First-principles data

IrSbS (Pca21), (010) surface plane / r2SCAN meta-GGA / ionization energy 5.52 eV
MoGeSi (P4/nmm) / r2SCAN meta-GGA / shear modulus 171 GPa / Young's modulus 396 GPa
ferroelectric LiTaO3 (R3c) / HSE06 hybrid DFT / calculated band gap 5.42 eV; vs measured: band gap 4.53 eV (powder, diffuse reflectance)
luzonite-type Ga3InAs4, (210) surface plane / r2SCAN+rVV10 / surface energy 0.97 J/m2